How well do first-principles methods describe MgInBr3 (Pnma)?

Volume
- calculated, DFT-r2SCAN: 29.34 Å³/atom
- calculated, DFT (LDA): 26.63 Å³/atom
- calculated, DFT-PBE: 31.11 Å³/atom
- calculated, HSE06+D3: 27.31 Å³/atom
- calculated, r2SCAN+rVV10: 28.15 Å³/atom
- calculated, DFT-PBEsol: 27.71 Å³/atom
- calculated, DFT-HSE06: 30.53 Å³/atom
- calculated, PET-OMAD-S (machine-learned potential): 27.69 Å³/atom
- calculated, MACE-MPA-0 (machine-learned potential): 32.3 Å³/atom
- expt.: 28.69 Å³/atom (diffraction)